Computed values

- Cd₂Zn₃S₄Te [R3m, rhombohedral], lattice parameters set to Mg₂Zn₃S₄Te values: r2SCAN meta-GGA (remark: doubtful: the gap is so narrow that the bands may be crossed or inverted) calculated band gap 0.11 eV
- Y₅Zn [P4/mmm, tetragonal]: HSE06 hybrid DFT calculated band gap 0.00 eV
- Li₂MgHgF₆ [R3, rhombohedral]: HSE06 hybrid DFT calculated band gap 4.99 eV
- Na₂Ga₂SSe₃ [C2, monoclinic]: HISS calculated band gap 3.56 eV
- Tl₄Pt₂S₂TeSe [Cm, monoclinic], lattice parameters set to Cs₄Pt₂S₂TeSe values: DFT (PBEsol) calculated band gap 0.00 eV
- Ga₃Al₂As₄Sb [R3m, rhombohedral]: HSE06 hybrid DFT calculated band gap 0.67 eV
- RuSi4P4 [P1]: DFT (PBEsol) calculated band gap 1.34 eV [observed: band gap 1.9 eV (powder, diffuse reflectance)]
- Sr₃Ga₂SnGe [Imm2, orthorhombic]: DFT-LDA calculated band gap 0.00 eV
- AsOF [Pna2₁, orthorhombic], ε = +3% along [001], all other strain components zero: r²SCAN50 calculated band gap 8.34 eV
- Ni₂CuAl [I4̄m2, tetragonal]: HSE06 hybrid DFT calculated band gap 0.00 eV
- MgTe [Fm-3m]: HSE06 hybrid DFT calculated band gap 1.04 eV [observed: MgTe (phase not stated): band gap 3.5 eV (approximate)]
- Sn₃Si₅GeC₃ [Cm, monoclinic]: HISS+SOC calculated band gap 0.68 eV
- Zn2SnSiAs4 [I-4]: DD-r²SCANH calculated band gap 1.36 eV
- MnFe₂ZnN [P4/mmm, tetragonal]: r2SCAN meta-GGA calculated band gap 0.00 eV
- Cd2MgSeTe2 [Imm2]: DFT-LDA calculated band gap 0.95 eV
- VTl₂F₄ [I4/mmm, tetragonal]: LDA+SOC calculated band gap 0.00 eV